Formula	Symmetry	System	Method	Remark	Result	measured
NaAuC2N2	R-3	-	r²SCAN+D4	doubtful	direction-averaged hole mass m_h (harmonic mean) 0.385 mₑ	-
monoclinic NaGaSi₂O₆	C2/c, no. 15	-	PBE	-	min. Na–1NN distance 2.405 Å; longest center-to-vertex distance in the Na coordination polyhedron 2.454 Å	-
Cu4SiCO6	C2	at 8 GPa	HSE03	-	calculated band-gap energy 2.74 eV	-
SnSi4C3Ge2	R3m	-	GFN1-xTB (tight binding)	without LO-TO splitting	highest phonon wavenumber at q = 0 (without LO–TO splitting) 783 cm-1	-
cubic zinc telluride	-	+1.6% equibiaxial strain in (001)	PBEsol	without LO-TO splitting	highest phonon wavenumber at q = 0 (without LO–TO splitting) 177 cm-1	unstrained ZnTe (F-43m): highest zone-centre phonon = 176.8 cm⁻¹ (inelastic neutron scattering at room temperature)
gallium antimonide	-	two-dimensional (2D) nanosheet	HSE03	doubtful: this k-mesh is coarse for a metal	electron work function 5.35 eV	-
NaAgSe	P4/nmm	-0.75% biaxial strain in the (001) plane	r2SCAN	-	calculated minimum direct band gap 0.553 eV	-
rhombohedral Eu₅Co₂C₆	R-3m, no. 166	-	PBE+U	-	V/N 17.6 Å³/atom	-
cubic barium titanate	Pm-3m, no. 221	+3% [111] uniaxial strain, lateral dimensions fixed	PBE	-	calculated minimum direct band gap 1.799 eV	unstrained BaTiO3 (Pm-3m): band gap = 3.41 eV (thermal gap from high-temperature equilibrium conductivity (above 600 C), conductivity minimum vs PO2)
cubic MnRhNiGe	F-43m, no. 216	-	PBEsol	-	mean density of states in a window of roughly ±0.2 eV centred on E_F 0.788 states/eV per atom; mean carrier speed at the Fermi energy 3.551 10⁵ m/s; spin polarization near the Fermi level -32.67 %; max. atomic spin moment m_s 3.404 μ_B	-
orthorhombic Mn₂Ni₅	Immm, no. 71	-	MACE-MPA-0 (machine-learned potential)	without LO-TO splitting	highest phonon wavenumber at q = 0 (without LO–TO splitting) 238 cm-1	-
orthorhombic ordered SnS₀.₂₅Se₀.₅Te₀.₂₅	Pmm2, no. 25	-1% equibiaxial strain in (001)	HSEsol	-	calculated band-gap energy 0.00 eV	-